First-principles data

formula  space group  system  method  remark  result  experiment
orthorhombic ordered Hf₀.₇₅Zr₀.₂₅  Pmm2  neutral antisite Hf on the Zr sublattice, in the hafnium-rich limit, using a cell of 32 atoms  MACE-MPA-0 (machine-learned potential)  -  defect formation energy 0.0 eV  -
wurtzite zinc telluride  -  (101̄0) surface, 3.7 Å thick layer  HSE06@PBE  -  calculated band gap Eg 3.1 eV  ZnTe (P63mc): band gap = 2.3 eV (nanostructure, micro-photoluminescence of single nanowires at room temperature)
trigonal In₃P₂Sb  P3m1  (112̄0) surface, 8.6 Å thick layer  DFT-LDA  -  E_vac − E_VBM 5.0 eV  -
MgZnSi2N4  Pc  -  hybrid DFT (HSE06)  -  calculated band gap Eg 5.0 eV  -
monoclinic Hf₂ZrSe₆  C2/m  freestanding sheet, 2-layer slab  DFT-LDA  -  electron affinity 5.4 eV  -
GeGaSbTe₄  -  Al substituting for Ge in a sheet, sublattice concentration 1/4  DFT (PBEsol)  -  energy of substitution -0.7 eV  -
zirconium disulfide  -  freestanding sheet  DFT (PBE)  -  calculated band gap Eg 1.1 eV  -
trigonal ordered Ga₀.₇₅Al₀.₂₅As₀.₅Sb₀.₅  P3m1  (112̄0) surface, 10.5 Å thick layer  PBE+D3  -  E_vac − E_VBM 4.7 eV  -
Hf2Zr2TiN5  C2/m  neutral Hf vacancy, 30-atom cell, from the pure elements  MACE-MPA-0 (machine-learned potential)  -  defect formation energy 2.7 eV  -
Al4Sb3As  P-43m  -  PBE0@PBE  -  calculated band gap Eg 2.0 eV  -
monoclinic CoCu₅  P2/m  (001) surface, 18.5 Å thick layer  DFT (PBEsol)  -  surface energy γ 1.7 J/m²  -
trigonal ordered AlSe₀.₅S₀.₅  P3m1  -  DFT-LDA  -  volume 22 Å3/atom  -
N-phase sodium niobate  -  (112̄0) surface, 11.0 Å thick layer  DFT (PBEsol)  -  electron affinity 4.0 eV  -
monoclinic ordered Mg₀.₅Cd₀.₂₅Hg₀.₂₅Te  Pm  neutral Mg-site vacancy (site 2 of 2), cell size N_atoms = 32  DFT (r2SCAN)  -  average outward relaxation of the first-neighbor shell around the defect -0.182 Å; maximum host-atom displacement 0.269 Å  -
tetragonal Ti₂ReB₂  P4/mbm  neutral B self-interstitial, 30-atom simulation cell, with respect to the elemental phases  MACE-MPA-0 (machine-learned potential)  -  defect formation energy 1.9 eV  -
monoclinic ordered GeS₀.₅Te₀.₅  Cm  neutral antisite Ge on the Te sublattice, biaxially strained by -2% in the (100) plane ({0001} in hexagonal notation), cell of 36 atoms  DFT (PBEsol)  -  average outward relaxation of the first-neighbor shell around the defect -0.235 Å; maximum host-atom displacement 0.284 Å  -
CsRb3H4  Pm-3m  -  HSE06@PBE  -  calculated band gap Eg 3.4 eV  -
hexagonal NbMoN₂  P6̄m2  neutral Nb-site vacancy, cell size N_atoms = 48  r2SCAN+D3(BJ)  -  density of states within about 0.4 eV of the Fermi energy 0.446 states/eV per atom  -
tungsten  -  (111) surface, 14.6 Å thick layer  WC  doubtful: it includes the strain energy of another functional's geometry  surface energy γ 3.8 J/m²  W (Im-3m): mean surface energy = 2.8 J/m² (crystal-vapor)
tetragonal tungsten digermanide  I4/mmm  neutral interstitial B, in the tungsten-rich limit, using a cell of 27 atoms  DFT (PBEsol)  -  defect formation energy 3.5 eV  -
triclinic Ga₁₀AlInP₁₀As₂  P1  Se substituting for P (site 9 of 10), sublattice concentration 1/10  DFT (PBE)  -  calculated widest gap in the density of states around EF 0.216 eV; calculated gap between the highest occupied and lowest unoccupied levels 0.000 eV  -
4H-Ge  P63/mmc  neutral H interstitial, 72-atom cell  GFN1-xTB (tight binding)  -  calculated gap between the highest occupied and lowest unoccupied levels 0.000 eV  -
trigonal Zn₆SeTe₅  P3m1  neutral Te-site vacancy (site 1 of 5), 36-atom simulation cell, with respect to the elemental phases  PET-OMat-S+D3(BJ) (machine-learned potential)  -  defect formation energy 3.1 eV  -
orthorhombic ordered Ba₀.₅Ca₀.₅MgZn  Amm2  -  WC  doubtful: it includes the strain energy of another functional's geometry  formation energy from the elements -0.1 eV/atom  -
Li2AlGaC2  P-4m2  -  DFT (PBEsol)  -  density ρ 3.769 g cm⁻³; nearest-neighbor distance averaged over all atoms 2.121 Å; mean Al–neighbor distance (4 nearest neighbors) 2.108 Å  -
orthorhombic strontium hafnate  Imma  -  DFT (PBE)  -  formation energy from the elements -3.3 eV/atom  SrHfO3 (Pnma): formation enthalpy = -426.26 kcal/mol (298 K)
L12 MgAg₃  -  (111) surface, 9.4 Å thick layer  WC  doubtful  density of states within about 0.2 eV of the Fermi energy 0.352 states/eV per atom  -
PbGe  P3m1  Bi substituting for Pb (site 1 of 3), 1 in 12  DFT (PBEsol)  -  energy of substitution 0.2 eV  -
orthorhombic MgZn₂O₃  Cmc2₁  -  hybrid DFT (HSE06)  -  calculated smallest valence-to-conduction band gap at the same k-point 3.174 eV  MgZn2O3 (alloy, P63mc): band gap = 3.99 eV (film, optical transmission)
rhombohedral PbFe₂ZrO₆  R3  neutral antisite Pb on the Fe sublattice (site 2 of 2), cell size N_atoms = 30  PBEsol+U  not the ground state  density of states within about 0.4 eV of the Fermi energy 0.158 states/eV per atom; spin polarization near the Fermi level 65.15 %; net magnetic moment of the simulation cell (spin only) 23.96 μ_B; maximum local spin moment 4.256 μ_B  -
tetragonal tantalum phosphide  I4₁md  -  DFT (r2SCAN)  -  unit cell dimension a 3.324 Å; c lattice constant 11.40 Å; density ρ 11.17 g cm⁻³; nearest-neighbor distance averaged over all atoms 2.526 Å; mean Ta–neighbor distance (6 nearest neighbors) 2.532 Å  a = 3.32, c = 11.34 Å (body-centred tetragonal, non-centrosymmetric, single crystal, 300 K, x-ray diffraction), density = 10.9 g/cm³ (NbAs type)
vacancy-ordered double perovskite cesium hexachlorostannate  -  (111) surface, 12.4 Å thick layer  DFT (PBE)  -  electron affinity 4.1 eV  -